Computed values

crystal & symmetry & system & method & remark & result & lab value \\
\hline
tetragonal Ag1 Mg2 Ni1 Sb2 & I$\bar{4}$c2 & - & PBE & - & highest spin moment of any atom 0.000 Bohr magnetons & - \\
Fe3Al & Fm-3m & - & r²SCAN & - & net magnetization 1.83 μB/atom & saturation moment per atom = 1.3 μB \\
hexagonal Ge1 Si1 & P6$_{3}$/mmc & - & r²SCAN & - & average DOS within approximately ±0.2 eV of the Fermi level 0.337 states/eV per atom; average electron speed at the Fermi level 11.83 10⁵ m/s; total-energy difference E − E_Cm 431.3 meV/atom & - \\
tetragonal C1 N1 Nb1 Zr1 & P4/mmm & -0.5% biaxial strain in the (001) plane & PBEsol & - & out-of-plane strain normal to (001) 0.148 % & - \\
monoclinic Cd5 Mg1 S3 Se3 & Pm & - & PBEsol & - & E$_{f}$ -0.70 eV/atom & - \\
B2 RuAl & - & on the lattice of RuGa & revPBE & - & average DOS within approximately ±0.2 eV of the Fermi level 0.878 states/eV per atom; average electron speed at the Fermi level 5.094 10⁵ m/s; isotropic shear modulus μ (Hill approximation) 89.85 GPa; VRH-averaged elastic modulus E 226.6 GPa; elastic stiffness constant C$_{11}$ 253.5 GPa; elastic stiffness constant C$_{12}$ 110.6 GPa & unstrained RuAl (Pm-3m): shear modulus = 106 GPa (polycrystal, experimental column of Table 8); unstrained RuAl (B2, Pm-3m): Young's modulus = 267 GPa \\
tetragonal Bi1 Mn1 Rb1 & P4/nmm & - & CHGNet 0.3.0 (machine-learned potential) & - & V/N 36.4 Å3/atom & - \\
tetragonal Ge1 Sn1 Te2 & P4/mmm & +2% biaxial strain in the (001) plane & AM05 & - & V/N 29.8 Å3/atom & - \\
trigonal Hg2 S1 Te1 & P3m1 & - & PET-MAD-S 1.6 (machine-learned potential) & - & E$_{f}$ -0.18 eV/atom & - \\
Sc2TaNbO8 & P2 & -2.4% uniaxial strain along [100] & HSE06 & - & calculated band-gap energy 5.21 eV & - \\
tetragonal Li2 S4 Sn1 Sr1 & I$\bar{4}$2m & at 1 GPa & HSE06@PBE & - & calculated band-gap energy 3.57 eV & Li2 S4 Sn1 Sr1 (I-42m) at ambient pressure: band gap = 3.1 eV (powder, optical absorption edge) \\
Ta2Ti2CN & Pm & on the lattice of Hf2Ti2CN & PBE & - & average DOS within approximately ±0.2 eV of the Fermi level 0.512 states/eV per atom & - \\
tetragonal Cd6 Se7 Sn1 & I4/mmm & - & PBE & - & calculated band-gap energy 0.00 eV & - \\
tetragonal Se2 Si1 & I$\bar{4}$2d & - & PBEsol & without LO-TO splitting & maximum zone-center phonon frequency (no LO-TO splitting) 443 cm⁻¹ & Se2 Si1 (bulk chain structure of edge-sharing tetrahedra, Ibam): highest zone-centre phonon = 515 cm⁻¹ (Raman) \\
tetragonal Hf1 O6 Pb2 Ti1 & P4/mmm & - & PBEsol & - & lowest zone-centre optic mode frequency (negative when imaginary) -193.9 cm⁻¹ & - \\
NbW & Pm-3m & - & PBE & - & average DOS within approximately ±0.2 eV of the Fermi level 0.620 states/eV per atom; average electron speed at the Fermi level 7.783 10⁵ m/s & - \\
Hf3NbO8 & P-4m2 & - & MACE-MPA-0 (machine-learned potential) & without LO-TO splitting & maximum zone-center phonon frequency (no LO-TO splitting) 682 cm⁻¹ & - \\
SnReS2Se2 & P3m1 & - & rev-vdW-DF2 & - & average DOS within approximately ±0.2 eV of the Fermi level 0.445 states/eV per atom; degree of spin polarisation around E$_{F}$ 52.11 %; highest spin moment of any atom 0.829 Bohr magnetons & - \\
TiPtSe4 & P21/m & on the lattice of SnPtSe4 & rev-vdW-DF2 & - & mean nearest-neighbour distance 2.554 Å; average of the 6 shortest interatomic distances from the Ti site 2.617 Å & - \\
orthorhombic Ag5 Ni1 Sn2 & Pmmn & +1.6% biaxial strain in the (100) plane & PBE & - & average DOS within approximately ±0.4 eV of the Fermi level 0.397 states/eV per atom & - \\
orthorhombic O6 Sr2 Ti1 Zr1 & Amm2 & - & PBEsol & doubtful & static dielectric constant ε$_{0}$ 73.6 & - \\
monoclinic C1 Ge1 Li4 O6 & C2 & - & PBEsol & - & hole effective mass (harmonic mean over directions) 2.212 m0 & - \\
tetragonal Al2 As1 P1 & P$\bar{4}$m2 & on the lattice of Ga2PAs & PBEsol & - & static dielectric constant ε$_{0}$ 10.9 & - \\
Re3B & Cmcm & -1.5% biaxial strain in the (001) plane & LDA & - & average DOS within approximately ±0.2 eV of the Fermi level 0.547 states/eV per atom; strain energy E$_{s}$ 10.57 meV/atom; average in-plane stress (σ$_{xx}$ + σ$_{yy}$)/2 (tensile > 0) -9.439 GPa & - \\